Computed values

MgVO3 [Cmcm, No. 63], -3% axial strain along [001] at fixed cross-section / AM05 / maximum local spin moment: 0.969 μB
NbMoSeTe3 [P3m1], +3% biaxial strain in the (0001) plane, other dimensions held / N12-SX / maximum local spin moment: 0.388 μB
paramontroseite VO2 [Pnma] / HISS / maximum local spin moment: 0.874 μB
Rb2CrF5 [P4/mmm, No. 123] / r²SCAN+rVV10 / maximum local spin moment: 2.521 μB
CuSeO3 [P21/m, No. 11] / HSE06 / maximum local spin moment: 0.750 μB [experiment: CuSeO3 (monoclinic, P21/c): ordered moment 0.73 μB (for Cu, 1.5 K, neutron diffraction)]
Ba2LaRuO6 [R-3, No. 148], biaxial ε∥ = +0.75%, (0001) plane / LDA (remark: not the ground state) / maximum local spin moment: 1.841 μB [experiment: unstrained Ba2LaRuO6 (P-1): ordered moment 1.96 μB (powder, for Ru, neutron diffraction)]
Mg2MnHgTe4 [P3m1], on the lattice of Mg2CdHgTe4 / M11 / maximum local spin moment: 4.836 μB
ordered Mg1.5Hg0.5MnTe3 [P3m1, No. 156] / PBEsol+SOC (remark: not the ground state) / maximum local spin moment: 4.317 μB / largest single-atom μ_orb (magnitude): 0.023 μB
orthorhombic CuGeO3, biaxial ε∥ = +1%, (001) plane / HSE06+D3(BJ) (remark: not the ground state) / maximum local spin moment: 0.777 μB / E(ε) − E(0): 1.357 meV atom⁻¹ / mean in-plane stress σ∥ (positive = tensile): 1.842 GPa
Ba2CrSbO6 [C2/m], on the lattice of Sr2CrSbO6 / HISS / maximum local spin moment: 2.574 μB
LiMnBr4 [I-4, No. 82] / HSE06 / maximum local spin moment: 3.956 μB
spinel Ni2GeO4, pressure: 8 GPa / HSE06 / maximum local spin moment: 1.731 μB [experiment: Ni2GeO4 (spinel, Fd-3m) at ambient pressure: ordered moment 2.2 μB (for Ni, neutron diffraction)]
MoCdInF6 [P312, No. 149] / PBEsol / maximum local spin moment: 1.903 μB
Gadox (Gd2O2S) / WC / maximum local spin moment: 6.883 μB [experiment: ordered moment 6.78 μB (powder, for Gd, 1.8 K, magnetisation plateau above 12 T)]
Ba2ScRuO6 [Fm-3m, No. 225] / rMS-RPBEl (remark: not the ground state) / maximum local spin moment: 1.949 μB [experiment: ordered moment 2.04 μB (for Ru, 3 K, neutron powder diffraction)]
VO2At [Cmcm, No. 63] / HISS / maximum local spin moment: 0.860 μB
CsEuS2 [P63/mmc, No. 194] / HSE06 / maximum local spin moment: 6.008 μB
Pb2Fe2OS2F2 [I4/mmm, No. 139], pressure: 6 GPa / HISS / maximum local spin moment: 3.479 μB
Ag2TiInO4 [C2/m, No. 12], in the unit cell of Ag2CrInO4 / HSE06 / maximum local spin moment: 0.751 μB
ilmenite-type NiTiO3, ε_[1-100] = +3%, uniaxial / r²SCAN (remark: not the ground state) / maximum local spin moment: 1.658 μB / E(ε) − E(0): 6.693 meV atom⁻¹ / tension-positive uniaxial stress: 7.162 GPa [experiment: unstrained NiTiO3 (R-3): ordered moment 2.3 μB (for Ni, neutron diffraction)]
NiRhF6 [R-3, No. 148] / OFR2 / maximum local spin moment: 1.734 μB
InNiF6 [R-3, No. 148], ε_[0001] = +1.5%, uniaxial / HSE06 (remark: doubtful: the run may have ended in a false, metastable or unconverged electronic or spin state) / maximum local spin moment: 0.913 μB
LiLu2RuO6 [P21/c], on the lattice of LiLa2RuO6 / HSE06 (remark: doubtful: differences from other cells or methods may come from unequal k-meshes, smearings or other settings) / maximum local spin moment: 1.905 μB
NiO [R-3m, No. 166] / r²SCAN+SOC / maximum local spin moment: 1.545 μB / largest single-atom μ_orb (magnitude): 0.077 μB [experiment: ordered moment 1.8 μB (NaCl type, rhombohedrally distorted, for Ni)]